Simulation summary

- BIBO (BiB3O6): r²SCAN volume per atom 11.3 Å³/atom [measured: volume = 11.13 Å³/atom (diffraction)]